## diamond cubic Sn, uniaxial strain ε = -2% along [110]
GFN1-xTB (tight binding) results
E(ε) − E(0): 2.392 meV atom⁻¹
uniaxial stress (tension positive): -1.142 GPa

## MgZn4SeTe4 (R3m), at 1 GPa
r2SCAN results
lowest Γ-point phonon frequency excluding acoustic modes (imaginary reported as negative): 27.24 cm-1
relative permittivity ε$_{r}$ (electronic contribution, averaged over directions): 6.986
n$_{∞}$ (orientational average): 2.643

## PtN2 (Pa-3)
r2SCAN results
lattice constant a: 4.820 Å
density ρ: 13.23 g cm⁻³
mean nearest-neighbour distance: 1.639 Å
experiment: a = 4.804 Å (synchrotron X-ray diffraction)

## Mg4SiGeO8 (P3m1)
r²SCAN+D3(BJ) results
relative permittivity ε$_{r}$ (electronic contribution, averaged over directions): 2.844
n$_{∞}$ (orientational average): 1.686
Δn (n$_{e}$ − n$_{o}$): 0.044